Calculated properties

## BeZnS$_2$ in P$\bar{4}$m2, tetragonal
PET-OMAD-S (machine-learned potential) results
formation energy from the elements: -0.95 eV per atom

## ZrVC in R3m
PBEsol results
formation energy from the elements: -0.48 eV per atom

## rocksalt AgCl in Fm$\bar{3}$m, cubic
PBE+D3(BJ) results
formation energy from the elements: -0.57 eV per atom
experiment: formation enthalpy -0.65849 eV/atom (298.15 K)

## L12 AuCu$_3$
PBE results
formation energy from the elements: -0.04 eV per atom
experiment: formation enthalpy -28.45 kJ/mol (quoted from Orr)

## Al$_6$P$_5$N in P31m, trigonal
PET-OMat-S (machine-learned potential) results
formation energy from the elements: -0.69 eV per atom

## WC-type NbN
PBEsol results
formation energy from the elements: -1.33 eV per atom
experiment: NbN (phase not stated): formation enthalpy -59 kcal/mol (298 K)

## TiRh$_3$ in Pm$\bar{3}$m, cubic
BLYP results
remark: doubtful: it includes the strain energy of another functional's geometry
formation energy from the elements: -0.57 eV per atom

## AgBaAs in P$\bar{6}$m2, hexagonal
LDA results
formation energy from the elements: -0.79 eV per atom